crystal & space group & system & experimental value & method & remark & result \\
\hline
cubic NbPtSi & F-43m & - & - & GGA-PBE & - & lowest optical phonon at the zone centre (negative if imaginary) 208.6 cm⁻¹ \\
NbVN2 & Pmm2 & +1.6% biaxial strain in the (001) plane, other dimensions held & - & AM05 & - & density of states within about 0.2 eV of the Fermi level 0.133 states/eV per atom \\
tetragonal Ag3Cu3N2 & P-4m2 & ε = +1.5% along [110], all other strain components zero & - & PET-OMat-S (machine-learned potential) & - & energy relative to the unstrained cell 1.441 meV/atom; uniaxial stress, positive in tension 1.771 GPa \\
trigonal GaAlN2 & P3m1 & +1% biaxial strain parallel to (0001) & - & r²SCAN & - & theoretical smallest direct gap 3.313 eV \\
Nb8Ni2GaSi & P422 & - & - & GGA-PBEsol & - & formation energy -0.31 eV per atom \\
trigonal TaSnSe4 & P-3m1 & +3% biaxial strain parallel to (0001) & - & PBE+D3(BJ) & - & theoretical band gap 0.00 eV \\
W2SSeTe2 & P3m1 & +3% biaxial strain in the (0001) plane & - & SevenNet-0+D3(BJ) (machine-learned potential) & - & energy relative to the unstrained cell 18.71 meV/atom; mean in-plane stress, positive in tension 4.584 GPa \\
HfTiN2 & P-6m2 & - & - & MACE-MPA-0 (machine-learned potential) & without LO-TO splitting & highest zone-center phonon 597 cm⁻¹ \\
Mg2SnGeN4 & Pc & - & - & GGA-PBE & doubtful: it includes the strain energy of another functional's geometry & formation energy -0.43 eV per atom \\
wurtzite CdS & P63mc & - & electronic permittivity 5.4 (wurtzite), refractive index 2.506 (greenockite, at 589 nm) & GGA-PBEsol & doubtful & mean electronic relative permittivity 6.276; long-wavelength refractive index (mean over directions) 2.505 \\
rhombohedral Ru2IrNiSi8 & R3m & - & - & r²SCAN & - & formation energy -0.36 eV per atom \\
orthorhombic SnSiO4 & C2221 & - & - & r2SCAN+rVV10 & doubtful: it includes the strain energy of another functional's geometry & formation energy -2.28 eV per atom \\
Eu2ZnP2 & Cmc21 & - & - & PBE+U & - & largest spin moment on one atom 6.730 μB \\
tetragonal AgLaTa2O7 & P4/mmm & - & - & HSE06@PBE & - & theoretical smallest direct gap 3.478 eV \\
hexagonal Sc2Co2N3Cl3 & P-6m2 & - & - & SevenNet-l3i5 (machine-learned potential) & not the ground state & shear modulus (Hill average) 19.24 GPa; Young's modulus (Hill average) 53.88 GPa; elastic constant C11 215.3 GPa; elastic constant C12 169.9 GPa; elastic constant C13 34.80 GPa; elastic constant C33 80.63 GPa \\
orthorhombic CrMn5GaGe & Amm2 & +1.8% [001]/[010] shear strain & - & GGA-PBE & doubtful & density of states within about 0.2 eV of the Fermi level 0.885 states/eV per atom; spin polarisation near the Fermi level 6.79 %; largest spin moment on one atom 2.036 μB \\
AuAgAl & R3m & +3.6% shear strain between [0001] and [11-20] & - & GGA-PBEsol & - & mean distance to the nearest neighbour 2.631 Å; shortest distance from Al to its first shell of neighbours 2.615 Å; longest distance from Al to its first shell of neighbours 2.967 Å \\
monoclinic K6Si2O7 & P21/c & under 16 GPa pressure & K6Si2O7 (P21/c) at ambient pressure: volume 17.05 Å³/atom (diffraction) & MACE-MPA-0 (machine-learned potential) & - & volume 14.1 Å³ per atom \\
FeI2 & - & sheet, +2% biaxial strain in its plane & - & GGA-PBEsol & not the ground state & work function 4.92 eV \\
stishovite (SiO2) & P42/mnm & - & - & non-SCC DFTB (tight binding) & - & energy relative to the Ima2 structure 163.0 meV/atom \\
monoclinic SnPtS4 & P2/m & -2% biaxial strain parallel to (100) & - & HSE06@PBE & - & theoretical smallest direct gap 2.011 eV \\
YCo5 & P6/mmm & - & ordered moment 1.72 μB (CaCu5 type, for Co, 3g site, neutron diffraction) & SCAN & - & density of states within about 0.2 eV of the Fermi level 1.125 states/eV per atom; spin polarisation near the Fermi level -77.23 %; largest spin moment on one atom 1.739 μB \\
Cu3TeS3Cl & R3m & - & - & r²SCAN & - & lowest optical phonon at the zone centre (negative if imaginary) 61.13 cm⁻¹ \\
trigonal WMoS2Se2 & P-3m1 & +1% [1-100] uniaxial strain & - & GFN1-xTB (tight binding) & doubtful: it relaxed to a cell whose proportions differ from the given one's by over 8% & volume 18.4 Å³ per atom \\
tetragonal CsRbF2 & P4/mmm & - & - & PBE+D3 & - & volume 25.5 Å³ per atom \\
cubic perovskite potassium magnesium trifluoride & Pm-3m & +3.6% biaxial strain parallel to (001) & unstrained KMgF3 (Pm-3m): static permittivity 5.39 (single crystal, infrared reflectivity at room temperature) & GGA-PBE & - & static dielectric constant 8.8 \\
Mg3Cd2O5 & I4/mmm & - & - & TPSS & - & theoretical smallest direct gap 2.248 eV \\
tetragonal strontium plumbate & I4/mcm & - & - & r²SCAN & - & electron effective mass 0.24 electron masses \\
trigonal AgAuCuSn & P3m1 & - & - & r²SCAN & - & formation energy 0.07 eV per atom \\
rhombohedral SrCaO2 & R-3m & - & - & CHGNet 0.3.0 (machine-learned potential) & without LO-TO splitting & highest zone-center phonon 417 cm⁻¹ \\
tetragonal barium ferromolybdate & P4/mmm & - & Ba2FeMoO6 (Fm-3m): saturation moment per atom 0.372 μB (polycrystal, 10 K, SQUID magnetometry) & PW91 & - & magnetic moment 0.39 μB per atom \\
monoclinic SnGeSiS6 & Cc & - & - & r²SCAN & doubtful & hole mass (harmonic mean over directions) 1.270 m_e \\